Computed values

* Tl4Ba3S5 (space group P-3m1): HSE06 calculated smallest direct band-gap energy Eg,dir 1.63 eV
* trigonal Al2GeS4 (space group P-3m1): HSE06 calculated smallest direct band-gap energy Eg,dir 2.64 eV
* orthorhombic CuMgVO4 (space group Cmcm): HSE06 calculated smallest direct band-gap energy Eg,dir 2.82 eV
* rhombohedral Ba2BiNbO6 (space group R-3): HSE06 calculated smallest direct band-gap energy Eg,dir 3.14 eV [experimental value: Ba2BiNbO6 (double perovskite, R-3): smallest direct gap 3.24 eV (film, UV-vis transmission and reflection)]
* tetragonal RbLiO (space group P4/nmm): HSE06 calculated smallest direct band-gap energy Eg,dir 3.29 eV
* orthorhombic CrSI (space group Pmmn): HSE06 calculated smallest direct band-gap energy Eg,dir 1.52 eV
* orthorhombic silica (space group Pmn21): r2SCAN+rVV10 calculated smallest direct band-gap energy Eg,dir 6.34 eV [experimental value: SiO2 (P42/mnm): optical gap 8.75 eV (single crystal, 290 K, optical absorption threshold)]
* ZnC2O4 (space group P21/c): HSE06 calculated smallest direct band-gap energy Eg,dir 5.20 eV
* tetragonal zirconia (space group P42/nmc): r²SCAN calculated smallest direct band-gap energy Eg,dir 4.70 eV [experimental value: ZrO2 (tetragonal, P42/nmc): smallest direct gap 5.87 eV (film, nanostructure, 5 nm layers in Al2O3 nanolaminate, Al2O3 absorption subtracted, optical transmission and reflection)]
* orthorhombic InSnCl3 (space group Cmcm): HSE06 calculated smallest direct band-gap energy Eg,dir 2.75 eV
* tetragonal Ag2FeGaTe4 (space group P-4m2): HSE06 calculated smallest direct band-gap energy Eg,dir 0.80 eV
* hexagonal BeAl2C2 (space group P63/mmc): HSE06 calculated smallest direct band-gap energy Eg,dir 2.35 eV
* tetragonal Zn2HfO(PO4)2 (space group I4cm): HSE06 calculated smallest direct band-gap energy Eg,dir 4.87 eV, calculated SOC-corrected band gap 4.81 eV
* chalcopyrite-type CuPN2: HSE06 calculated smallest direct band-gap energy Eg,dir 3.72 eV, volumetric mass density 5.30 g/cm^3, formation energy with respect to competing phases -13 meV/atom
* monoclinic sodium metavanadate (space group Cm): HSE06 calculated smallest direct band-gap energy Eg,dir 3.33 eV [experimental value: NaVO3 (C2/c): band gap 3.1 eV (powder, 295 K, diffuse reflectance)]
* monoclinic CdSnF4 (space group Pc): r2SCAN+rVV10 calculated smallest direct band-gap energy Eg,dir 2.52 eV
* HfGe2O6 (space group P-31m): HSE06 calculated smallest direct band-gap energy Eg,dir 6.06 eV
* monoclinic Hg2Te2SO8 (space group C2/c): HSE06 calculated smallest direct band-gap energy Eg,dir 4.17 eV, calculated SOC-corrected band gap 4.15 eV, volumetric mass density 4.97 g/cm^3, formation energy with respect to competing phases 46 meV/atom
* orthorhombic CsLuCdTe3 (space group Cmcm): HSE06 calculated smallest direct band-gap energy Eg,dir 2.30 eV
* rhombohedral sodium hexafluoroaluminate (space group R3): r²SCAN calculated smallest direct band-gap energy Eg,dir 7.83 eV
* monoclinic Ba2TiOF6 (space group Cc): r²SCAN calculated smallest direct band-gap energy Eg,dir 4.45 eV
* orthorhombic PbSnS2 (space group Pmn21): HSE06 calculated smallest direct band-gap energy Eg,dir 0.10 eV
* tetragonal TlBiF4 (space group P4/mmm): HSE06 calculated smallest direct band-gap energy Eg,dir 5.03 eV
* dolomite-type MgCd(CO3)2 (space group R-3): HSE06 calculated smallest direct band-gap energy Eg,dir 6.51 eV